First-principles data

When Zr2HfSiO8 in Amm2, no. 38 is calculated with SevenNet-0 (machine-learned potential), the V/N is 11.4 A^3/atom.

We ran PBE on Sn3SrBa2O9 in Cmmm, no. 65 and found that its electron effective mass is 0.15 m_e.

We ran PBE on ordered Hg0.5Zn0.5Se in P3m1, no. 156 (under uniaxial strain of +2% in the [0001] direction) and found that its theoretical energy gap is 0.00 eV.

When cubic CoZrF6 in Fm-3m is calculated with PET-OMat-S (machine-learned potential) (remark: not the ground state), the V/N is 16.9 A^3/atom. In the lab, it shows a volume of 15.93 Å³/atom (diffraction).

We ran MACE-MPA-0 (machine-learned potential) on TiZrZn2O6 in R-3, no. 148 (R-3 ordering, 100% unlike pairs) and found that its maximum phonon frequency at Γ (simulation cell) is 708.4 1/cm and its energy per atom referenced to the R3 atomic arrangement is 6.475 meV atom⁻¹.

We ran LDA on GaAlAg2S4 in I-4, no. 82 and found that its compression modulus is 80 GPa.

When InIr3 in Pm-3m, no. 221 is calculated with MACE-MPA-0 (machine-learned potential), the V/N is 15.8 A^3/atom.

When a two-dimensional (2D) nanosheet of Pt2SnS6 is calculated with HSE06@PBE, the theoretical direct band gap is 2.842 eV.